GGA-PBEsol gives Sc2LuAlO6 [R-3] (remark: doubtful) a mh* (harmonic average over directions) of 1.295 m₀.
LDA gives brannerite-type MnV2O6 [C2/m] a net spin moment of 0.56 μ_B/atom.
optB88-vdW predicts that chalcopyrite AgGaTe2 (-2.25% strain applied along the [110] axis) has an average volume per atom of 32.0 Å3/atom. Experimentally, unstrained AgGaTe2 (I-42d) has a volume of 29.51 Å³/atom (diffraction).
r²SCAN predicts that TaNb2Pd6Al3 [Cmmm] has an average volume per atom of 15.1 Å3/atom.
GGA-PBEsol gives TiCu2Ga [F-43m] a near-Fermi-level density of states (DOS, window half-width ≈ 0.2 eV) of 0.509 states/eV per atom, an average electron speed at the Fermi level of 3.819 10⁵ m/s, a VRH shear modulus G of 44.75 GPa, a Young's modulus (Voigt–Reuss–Hill average) of 121.7 GPa, an elastic stiffness constant C11 of 165.2 GPa and an elastic stiffness constant C12 of 134.4 GPa.
LAK predicts that SrCa2LiN [P4/mmm] (lattice parameters set to SrCa2AgN values) has a calculated bandgap of 0.00 eV.
LAK gives Ti4CuC2Sb [P-6m2] a near-Fermi-level density of states (DOS, window half-width ≈ 0.2 eV) of 0.637 states/eV per atom.
r²SCAN gives ordered K0.5Li0.5CuBr2 [I222] (+1% strain applied along the [010] axis) an E_strain of 0.122 meV/atom and a tension-positive uniaxial stress of 0.139 GPa.
HSE gives Ba2CuO2F [R-3m] a minimum optical phonon frequency ω_min at the Γ point (imaginary modes negative) of 43.39 1/cm.
r²SCAN gives SrIn2O4 [Fd-3m] a unit cell dimension a of 9.470 Å, a density of 5.963 g/cc and a ⟨dNN⟩ of 2.229 Å.
GW (G0W0 from r²SCAN) predicts that GaCl3 [P-1] has a calculated bandgap of 7.43 eV.
GGA-PBEsol gives MoNbAl2 [P4/mmm] a near-Fermi-level density of states (DOS, window half-width ≈ 0.2 eV) of 0.672 states/eV per atom and an average electron speed at the Fermi level of 5.296 10⁵ m/s.